At the DFT (LDA) level, SnMoS2Te2 (P-6m2, No. 187) shows a mean atomic volume of 22 Å^3/atom. According to WC, ZrHfN2 (P-6m2, No. 187) has a near-Fermi-level density of states (DOS, window half-width ≈ 0.4 eV) of 0.266 states/eV per atom. In the lab, ZrGeO4 (I41/a) shows a volume of 10.41 Å³/atom (diffraction). According to SevenNet-0 (machine-learned potential), ZrGeO4 (Cmmm, No. 65) has a mean atomic volume of 11 Å^3/atom. In experiments on unstrained NiKF3 (cubic perovskite, Pm-3m), the highest zone-centre phonon is 446 cm⁻¹ (infrared-active stretching mode, infrared spectroscopy). At the MACE-MPA-0 (machine-learned potential) level, perovskite NiKF3 (+1.5% equibiaxial strain in (001)) (remark: not the ground state; without LO-TO splitting) shows a highest Γ-point phonon frequency of 416 1/cm. As measured, unstrained Si2N2O (Cmc21) has a volume of 11.76 Å³/atom (diffraction). According to DFT-PBEsol, Si2N2O (Cmc21, No. 36) (-3% equibiaxial strain in (001)) has a mean atomic volume of 11 Å^3/atom. In experiments on unstrained Fe2O3 (R-3c), the volume is 10.09 Å³/atom (diffraction). At the PET-OMat-S (machine-learned potential) level, Fe2O3 (R-3c, No. 167) (+1.6% equibiaxial strain in (0001)) shows a mean atomic volume of 11 Å^3/atom. At the DFT-PBEsol level, AlIn2Cu3O6 (C2/m, No. 12) (+4.5% (010) biaxial strain, out-of-plane dimension fixed) (remark: doubtful: the gap is so narrow that the bands may be inverted) shows a hole effective mass (harmonic mean over directions) of 1.456 m_e. Experiment gives SnSSe (alloy, P-3m1) a band gap of 1.59 eV (nanostructure, diffuse reflectance). At the DFT-PBEsol level, SnSSe (P63mc) (on the lattice of MoSSe) shows a theoretical VBM–CBM gap of 0.0 eV. According to DFT-PBEsol, SnGe2SiO8 (Pmmn, No. 59) has a mean atomic volume of 10 Å^3/atom. At the PBE+D3(BJ) level, Nb2S2TeSe (R3m, No. 160) shows a unit cell dimension a of 3.423 Å, a c-axis lattice parameter of 73.70 Å, a ρ_calc of 6.083 g/cm³, an average nearest-neighbor distance ⟨dNN⟩ of 2.538 Å, a minimum first-shell distance around Se of 2.614 Å and a d_max from Se to its first coordination shell of 2.616 Å. According to DFT-PBEsol, an isolated sheet of WSeTe (uniaxially strained by +2.25% along a shortest lattice vector) has a theoretical VBM–CBM gap of 1.4 eV. At the DFT-PBEsol level, Al4PAsSb2 (Cm) shows a theoretical direct gap Eg,dir of 0.386 eV.